* orthorhombic Sb2Se3, two-dimensional structure, 2-layer: optB88-vdW calculated band gap 0.76 eV [observed: bulk Sb2Se3 (Pnma): band gap = 1.2 eV (300 K)]
* ZrGe2O6 (C222, orthorhombic): PBE calculated band gap 3.93 eV
* YCd4SbS2O2 (P4/mmm, tetragonal): HSE06 calculated band gap 0.00 eV
* Sn2GeSi3N8 (Pm, monoclinic): PBEsol calculated band gap 1.90 eV
* AlGa2B3P6 (Cm): HSE06@PBE calculated band gap 1.24 eV
* Sn4S3Se5 (Pm): rev-vdW-DF2 calculated band gap 0.48 eV
* Rh2Sn (Pnma, orthorhombic), (010) surface, thickness t = 4.2 Å: PBEsol calculated band gap 0.00 eV
* Ga4AlP4N (Cm, monoclinic): PBEsol calculated band gap 0.39 eV
* ordered Hg0.5Mg0.5Te (R3m, rhombohedral), (11-20) surface, thickness t = 4.6 Å: r2SCAN calculated band gap 2.29 eV
* ordered Mg3P1.5As0.5 (R-3m, rhombohedral): HSEsol calculated band gap 1.13 eV
* ordered Hf0.5Zr0.5O2 (Pmmn, orthorhombic), (010) surface, thickness t = 7.1 Å: LDA calculated band gap 3.32 eV
* trigonal Te, (0001) surface, thickness t = 21.8 Å: PBEsol+SOC calculated band gap 0.00 eV [observed: bulk Te (hexagonal, P3121): band gap = 0.33 eV]
* GeS2 (P3_221, trigonal), (10-10) surface, thickness t = 11.5 Å: HSE06 calculated band gap 3.03 eV [observed: bulk GeS2 (amorphous): optical gap = 3.07 eV]
* Al (R-3m, rhombohedral), (10-11) surface, thickness t = 17.5 Å: r2SCAN+D4 calculated band gap 0.00 eV [observed: bulk Al (phase not stated): band gap = 0 eV (a metal, no gap)]
* B1 MgSe: GW (G₀W₀@PBEsol) calculated band gap 2.83 eV [observed: MgSe (zinc blende, F-43m): band gap = 4.05 eV (300 K)]
* Ge3N4, (0001) slab, around 8 Å in thickness: RPBE calculated band gap 0.69 eV
* In2GaAlN4 (Cm, monoclinic): GW (G₀W₀@PBE) calculated band gap 1.39 eV
* KO3Cl, (010) slab, roughly 11 Å in thickness, outermost O sites occupied by Se: PBEsol+D3(BJ) calculated band gap 2.35 eV
* ZnCl2 (Pna21), (100) surface, 9.6 Å film: PBE0@PBE calculated band gap 5.55 eV
* CaCdF4 (Pmmn): PBE0@PBE calculated band gap 6.99 eV
* Cs3Cd2PbF9 (P-3m1, trigonal): HSE06@PBE calculated band gap 4.70 eV
* ordered Sc0.5Al0.5N (Cm, monoclinic): PBE0 calculated band gap 4.98 eV
* alpha-LiAlO2 (R-3m), (11-20) surface, 8.5 Å film: HSE06@PBE calculated band gap 5.18 eV
* GaAs, (110) film, about 10 Å thick, with N for the outermost As: LDA calculated band gap 0.00 eV
* SnSSe (C2/m, monoclinic), two-dimensional structure, 2-layer: PBE0@PBE calculated band gap 2.33 eV [observed: SnSSe (alloy, P-3m1): band gap = 1.59 eV (nanostructure, diffuse reflectance)]
* Ga2Al2P3Cl3, (100) slab, film thickness ~10 Å, plane indexed on the ordered lattice, Sb replacing the outermost P atoms: HSE06@PBE calculated band gap 1.96 eV
* In10AlGaTe12, two-dimensional structure: LDA calculated band gap 1.31 eV
* GaPb2Sn2 (P2/c, monoclinic), (100) surface, thickness t = 18.3 Å: PBEsol calculated band gap 0.00 eV
* CdHg2Se3 (P3m1), (11-20) surface, 4.3 Å film: HSE06 calculated band gap 2.16 eV
* Cs2SnBr3I3 (Fmm2, orthorhombic): PBEsol+D3 calculated band gap 0.50 eV [observed: Cs2SnBr3I3 (cubic, Fm-3m): band gap = 1.43 eV]
* CaSnO2 (P4mm, tetragonal): PBEsol calculated band gap 1.48 eV
* 3C-SiC (F-43m), (110) surface, 9.3 Å film, hydrogen-capped: PBEsol+D3 calculated band gap 1.92 eV [observed: bulk SiC (3C, F-43m): band gap = 2.2 eV (298 K)]